Simulation summary

PBEsol predicts that ILi (Fm-3m) has a bulk modulus B of 23 GPa. Experiment gives it a bulk modulus of 18.8 GPa (NaCl type, mean cation polyhedral modulus, equals crystal's by symmetry).

PBE gives cubic BAs (F-43m) a mean atomic volume of 14.3 Å^3/atom. Measurements on it find a volume of 13.63 Å³/atom (diffraction).

r2SCAN gives wulfenite (PbMoO4) (I41/a) a conduction-band effective mass of 1.02 m_0.

GW (G₀W₀@PBE) predicts that cassiterite (O2Sn) has a calculated energy band gap of 2.37 eV. Measurements on it find a band gap of 3.6 eV (n-type).

PBEsol predicts that BaCd2P2 (P-3m1) has a bulk modulus B of 58 GPa.

LDA gives CrB-type BNb a mean atomic volume of 11.1 Å^3/atom. When it is measured, the volume is 11.39 Å³/atom (diffraction).

PBEsol gives NaCl-type BaSe a νH of 0.263, a polycrystalline longitudinal elastic wave velocity vl of 3.730 km/s, a transverse elastic wave velocity in the polycrystal of 2.117 km/s and a Debye temperature (elastic) of 213.7 K.

HSE06@PBE predicts that AlGaO3 (R3m) (-0.5% biaxial strain in the (0001) plane) has a calculated minimum direct band gap of 3.679 eV. In the lab, AlGaO3 (alloy, R-3c) shows a band gap of 6.45 eV (film, XPS energy-loss onset).

EAM (force field) predicts that MoPt2 (Immm) has a mean atomic volume of 15.4 Å^3/atom. In the lab, MoPt2 (Immm) shows a volume of 15.06 Å³/atom (diffraction).

PBEsol predicts that GaN3ScY (P3m1) has a bulk modulus B of 195 GPa.

PET-OMAD-S (machine-learned potential) predicts that sinoite (N2OSi2) (at 4 GPa) has an arithmetic mean of the Voigt and Reuss shear moduli of 89.60 GPa, a Young's modulus E in the Hill approximation of 218.1 GPa, a νH of 0.217, a polycrystalline longitudinal elastic wave velocity vl of 9.292 km/s, a transverse elastic wave velocity in the polycrystal of 5.586 km/s and a Debye temperature (elastic) of 812.9 K. As measured, N2OSi2 (Cmc21) at ambient pressure has a shear modulus of 100 GPa (ceramic, extrapolated to zero porosity, MgO additive, ultrasonic phase comparison), a Young's modulus of 220 GPa (ceramic, hot-pressed) and a Poisson's ratio of 0.2 (polycrystal, 100% dense, ultrasonic pulse-echo overlap and resonance).

PBEsol gives Cl2Pb (Fm-3m) an arithmetic mean of the Voigt and Reuss shear moduli of 12.83 GPa, a Young's modulus E in the Hill approximation of 35.05 GPa, an elastic stiffness constant C11 of 74.50 GPa, an elastic stiffness constant C12 of 28.16 GPa and an elastic stiffness constant C44 of 8.44 GPa. Experimentally, Cl2Pb (orthorhombic, Pnma) has a shear modulus of 10.24 GPa (298 K, Hill average of single-crystal constants, Brillouin scattering elastic constants).

PET-MAD-S 1.6 (machine-learned potential) predicts that AlB2-type ZrB2 (P6/mmm) (+1.6% uniaxial strain along [11-20]) has a mean atomic volume of 10.4 Å^3/atom. Experimentally, unstrained ZrB2 (P6/mmm) has a volume of 10.18 Å³/atom (diffraction).

r2SCAN gives gamma-AlTi (P4/mmm) (remark: without LO-TO splitting) a highest-frequency Γ mode without LO–TO splitting of 310 cm^-1.

PBEsol predicts that Hf2Pd (I4/mmm) (on the lattice of Hf2Au) has a mean nearest-neighbor separation of 2.915 Å and an average distance from the Pd site to its 12 nearest neighbors of 3.013 Å.

LDA predicts that Ti (Fm-3m) (at 12 GPa) has a mean atomic volume of 14.8 Å^3/atom. Experimentally, Ti (P63/mmc) at ambient pressure has a volume of 17.66 Å³/atom (diffraction).

r2SCAN+SOC gives tetragonal YC2 (I4/mmm) (at 3 GPa) a density of states N(E) averaged over approximately EF ± 0.2 eV of 0.239 states/eV per atom and an average electron speed at the Fermi level of 9.774 10⁵ m/s.

PBEsol predicts that wurtzite ZnS (P63mc) (at 10 GPa) has a mean atomic volume of 17.4 Å^3/atom. In experiments on ZnS (P63mc) at ambient pressure, the volume is 19.81 Å³/atom (diffraction).

PBE predicts that MoTa (Pm-3m) (1 + 1 superlattice) has a mean atomic volume of 16.8 Å^3/atom.

r2SCAN predicts that InSn (P4/mmm) has a density ρ of 7.200 g/cm³, a mean nearest-neighbor separation of 3.252 Å, an average distance between In and its 12 nearest neighbours of 3.371 Å and an average distance between Sn and its 12 nearest neighbours of 3.371 Å.

PBEsol predicts that D022 Al3Ta (-3.6% biaxial strain in the (110) plane, other dimensions held) (remark: without LO-TO splitting) has a highest-frequency Γ mode without LO–TO splitting of 427 cm^-1.

PBEsol gives hexagonal B2V (at 5 GPa) a Debye temperature (elastic) of 1185 K. When B2V (P6/mmm) at ambient pressure is measured, the Debye temperature is 810 K (calorimetric, low temperature, acoustic modes only convention, low-temperature heat capacity).

PW91 predicts that alpha-Zr (-1.2% uniaxial strain along [11-20]) has a density of states N(E) averaged over approximately EF ± 0.2 eV of 1.043 states/eV per atom, an E_strained − E_unstrained of 1.039 meV/atom and a uniaxial stress (+ tensile, − compressive) of -1.118 GPa.

LDA gives PtGe (P63/mmc) (on the lattice of PtSn) (remark: without LO-TO splitting) a highest-frequency Γ mode without LO–TO splitting of 169 cm^-1.

r2SCAN predicts that Ag2In3 (P-3m1) (on the lattice of Pd2In3) has a density of states N(E) averaged over approximately EF ± 0.2 eV of 0.346 states/eV per atom, a Drude plasma energy ħω_p averaged over directions of 7.612 eV, an unscreened plasma energy in the basal plane of 7.704 eV, an intraband plasma frequency ωp (E ∥ c) of 7.426 eV, a bulk resistivity × MFP, directional mean of 10.16 10⁻¹⁶ Ω m² and an in-plane ρ0 × λ (⊥ c) of 10.06 10⁻¹⁶ Ω m².

PBEsol predicts that TaP (I41md) has a lattice constant a of 3.311 Å, a unit-cell edge length c of 11.29 Å, a density ρ of 11.38 g/cm³ and a mean nearest-neighbor separation of 2.511 Å. Experimentally, it has a = 3.32, c = 11.34 Å (body-centred tetragonal, non-centrosymmetric, single crystal, 300 K, x-ray diffraction) and a density of 11.1 g/cm³.

SevenNet-0 (machine-learned potential) gives CNNaO (R3m) a mean atomic volume of 14.7 Å^3/atom. In the lab, CNNaO (R3m) shows a volume of 13.93 Å³/atom (diffraction).

PBEsol gives dolomite CaMgC2O6 (R-3) (-2% biaxial strain in the (0001) plane) (remark: doubtful) a hole eff. mass (directional harmonic avg.) of 3.707 m_0.

PBEsol gives Al2AsInP2 (I-4m2) a calculated energy band gap of 1.41 eV.

PBEsol predicts that InP (-1% uniaxial strain along [111]) has a lowest optical phonon frequency at Γ (imaginary shown as negative) of 297.4 cm^-1.

PBEsol gives AlAs a polycrystalline longitudinal elastic wave velocity vl of 5.821 km/s, a transverse elastic wave velocity in the polycrystal of 3.271 km/s and a Debye temperature (elastic) of 381.4 K. In experiments on it, the longitudinal speed of sound is 5.7 km/s (approximate, derived from GaAs/AlAs superlattice line frequencies with elastic model, along growth axis, Raman folded acoustic phonons) and the Debye temperature is 417 K (cubic, 300 K).

PBEsol predicts that ilmenite-type ZnTiO3 (R-3) (remark: without LO-TO splitting) has a highest-frequency Γ mode without LO–TO splitting of 688 cm^-1.